Calculations on SrNi2Ge2 in I4/mmm with DFT-r2SCAN yield a maximum phonon wavenumber of 250 cm^-1, a DOS-weighted average phonon frequency ω_av of 153 cm^-1, a θ_D (from mean phonon frequency) of 293 K, a maximum phonon gap of 0 cm^-1, a ZPE of 28.4 meV atom⁻¹ and a c_v at 298 K of 0.338 J/g·K. In the lab, it shows a Debye temperature of 274 K (ThCr2Si2-type body-centered tetragonal, ceramic, calorimetric, thermal relaxation calorimetry). Calculations on Zr2FePdBi2 in I-42d with DFT-r2SCAN yield a maximum phonon wavenumber of 268 cm^-1, a frequency of the highest longitudinal optical (LO) mode at the Γ point of 267 cm^-1, a DOS-weighted average phonon frequency ω_av of 150 cm^-1, a θ_D (from mean phonon frequency) of 287 K, a maximum phonon gap of 15 cm^-1 and a ZPE of 27.9 meV atom⁻¹. With DFT-r2SCAN, we obtain for Gd4B4O11F2 in C2/c, no. 15 a maximum phonon wavenumber of 1398 cm^-1, a frequency of the highest longitudinal optical (LO) mode at the Γ point of 1398 cm^-1, a DOS-weighted average phonon frequency ω_av of 487 cm^-1, a θ_D (from mean phonon frequency) of 934 K, a maximum phonon gap of 105 cm^-1 and a ZPE of 90.5 meV atom⁻¹. With DFT-r2SCAN, we obtain for bismuth fluoride (BiF3) in Pnma, no. 62 a maximum phonon wavenumber of 476 cm^-1, a frequency of the highest longitudinal optical (LO) mode at the Γ point of 475 cm^-1, a DOS-weighted average phonon frequency ω_av of 204 cm^-1, a θ_D (from mean phonon frequency) of 392 K, a maximum phonon gap of 0 cm^-1 and a ZPE of 38.0 meV atom⁻¹. Calculations on Ba2TiSeS3 in Immm, no. 71 with r2SCAN+rVV10 (remark: has imaginary modes; may be too low, without LO-TO splitting) yield a maximum phonon wavenumber of 406 cm^-1. With DFT-r2SCAN, we obtain for Mo5Ge3C in P63/mcm, no. 193 a maximum phonon wavenumber of 682 cm^-1, a DOS-weighted average phonon frequency ω_av of 228 cm^-1, a θ_D (from mean phonon frequency) of 437 K, a maximum phonon gap of 196 cm^-1, a ZPE of 42.3 meV atom⁻¹ and a c_v at 298 K of 0.281 J/g·K. Calculations on YInSeS in R3m with r2SCAN+rVV10 yield a maximum phonon wavenumber of 291 cm^-1, a frequency of the highest longitudinal optical (LO) mode at the Γ point of 291 cm^-1, a DOS-weighted average phonon frequency ω_av of 132 cm^-1, a θ_D (from mean phonon frequency) of 254 K, a maximum phonon gap of 29 cm^-1 and a ZPE of 24.6 meV atom⁻¹. Calculations on CuSc5Te8 in F-43m with r2SCAN+rVV10 yield a maximum phonon wavenumber of 262 cm^-1, a frequency of the highest longitudinal optical (LO) mode at the Γ point of 262 cm^-1, a DOS-weighted average phonon frequency ω_av of 133 cm^-1, a θ_D (from mean phonon frequency) of 255 K, a maximum phonon gap of 13 cm^-1 and a ZPE of 24.7 meV atom⁻¹. Calculations on AgS2O6F2 in P21/c with DFT-r2SCAN yield a maximum phonon wavenumber of 1341 cm^-1, a DOS-weighted average phonon frequency ω_av of 468 cm^-1, a θ_D (from mean phonon frequency) of 898 K, a maximum phonon gap of 233 cm^-1, a ZPE of 87.1 meV atom⁻¹ and a c_v at 298 K of 0.600 J/g·K. With DFT-r2SCAN, we obtain for CuGaSeS in Cc, no. 9 a maximum phonon wavenumber of 367 cm^-1, a frequency of the highest longitudinal optical (LO) mode at the Γ point of 367 cm^-1, a DOS-weighted average phonon frequency ω_av of 186 cm^-1, a θ_D (from mean phonon frequency) of 356 K, a maximum phonon gap of 26 cm^-1 and a ZPE of 34.5 meV atom⁻¹. With DFT-r2SCAN, we obtain for zinc(II) sulfide (ZnS) in P3m1, no. 156 a maximum phonon wavenumber of 343 cm^-1, a frequency of the highest longitudinal optical (LO) mode at the Γ point of 343 cm^-1, a DOS-weighted average phonon frequency ω_av of 213 cm^-1, a θ_D (from mean phonon frequency) of 409 K, a maximum phonon gap of 65 cm^-1 and a ZPE of 39.6 meV atom⁻¹. Measurements on ZnS (phase not stated) find a zone-centre LO phonon of 44 meV, or 355 cm⁻¹ and a Debye temperature of 315 K. With r2SCAN+rVV10, we obtain for Cs3TaS4 in Pnma, no. 62 a maximum phonon wavenumber of 444 cm^-1, a frequency of the highest longitudinal optical (LO) mode at the Γ point of 444 cm^-1, a DOS-weighted average phonon frequency ω_av of 148 cm^-1, a θ_D (from mean phonon frequency) of 283 K, a maximum phonon gap of 225 cm^-1 and a ZPE of 27.5 meV atom⁻¹.